At the r2SCAN+rVV10 level, C2H16N2Na4O16P4Zn (No. 2) shows a volume of 9 Å³/atom. Measurements on it find a volume of 9.41 Å³/atom (diffraction).
According to r²SCAN, Hf6NiTe2 (No. 189) has an interband ε2 (0.5 eV) of 39, an interband ε2 (0.75 eV) of 48, an interband ε2 (1 eV) of 34, an interband ε2 (1.25 eV) of 31, an interband ε2 (1.5 eV) of 32 and an interband ε2 (2 eV) of 17.
At the r²SCAN level, Au5Zn7 (No. 12) shows a mean Bader basin volume (Au) of 21.5 Å³ and a mean Bader basin volume (Zn) of 13.0 Å³.
At the r²SCAN level, CuTaO3F (P-1) shows an energy above hull of 51 meV/atom, a cohesive energy of 5.94 eV/atom, a density of 6.90 g/cm³ and a formation energy with spin-orbit coupling of -2.392 eV/atom.
According to r²SCAN, Ti3CTe (Cmcm) has an interband ε2 (3 eV) of 12 and an interband ε2 (5 eV) of 12.
At the r²SCAN level, LaY2Ag2Al7 (No. 166) shows an electrons per atom (filled shells, Ag 4d) of 9.7, a band centre from the Fermi level (filled shells, Ag 4d) of -5.76 eV, an electrons per atom (filled shells, Al 3p) of 2.3 and a band centre from the Fermi level (filled shells, Al 3p) of -3.12 eV.
According to r²SCAN, La2AuZnGe2 (No. 25) has an elastic constant (C44) of 53.6 GPa, an elastic constant (C55) of 44.1 GPa and an elastic constant (C66) of 46.2 GPa.
According to r²SCAN, Ti4V3Cr5 (No. 38) has a states at the Fermi level of 1.00 per eV per atom.